First-principles data

formula & symmetry & system & theory & remark & result & experiment \\
\hline
α-Sn & Fd-3m & - & MS2 & - & volume 34.7 Å³/atom & volume 34.19 Å³/atom (diffraction) \\
CdZnS$_{2}$ & P3m1 & (0001)-plane biaxial strain: +4.5%, cell clamped out of plane & GGA-PBE & doubtful & static k value 12.2 & - \\
Bi$_{2}$InGaO$_{6}$ & P-6m2 & 3 GPa & GGA-PBEsol & - & theoretical energy gap 1.26 eV & - \\
Ti$_{9}$Nb & P-6m2 & - & r²SCAN & - & E$_{form}$ 0.03 eV/atom & - \\
SnSi$_{2}$ & I4/mmm & - & GGA-PBE & - & theoretical energy gap 0.00 eV & - \\
CSi7 & P-43m & - & GGA-PBE & - & volume 17.5 Å³/atom & - \\
monoclinic MoTiMn$_{2}$O$_{7}$ & Cm, no. 8 & - & GGA-PBEsol & - & m$_{e}$* 1.76 m_e & - \\
TaPtS$_{2}$Se$_{2}$ & P-3m1 & biaxial ε$_{∥}$ = +0.5%, (0001) plane & GGA-PBE & - & theoretical energy gap 0.00 eV & - \\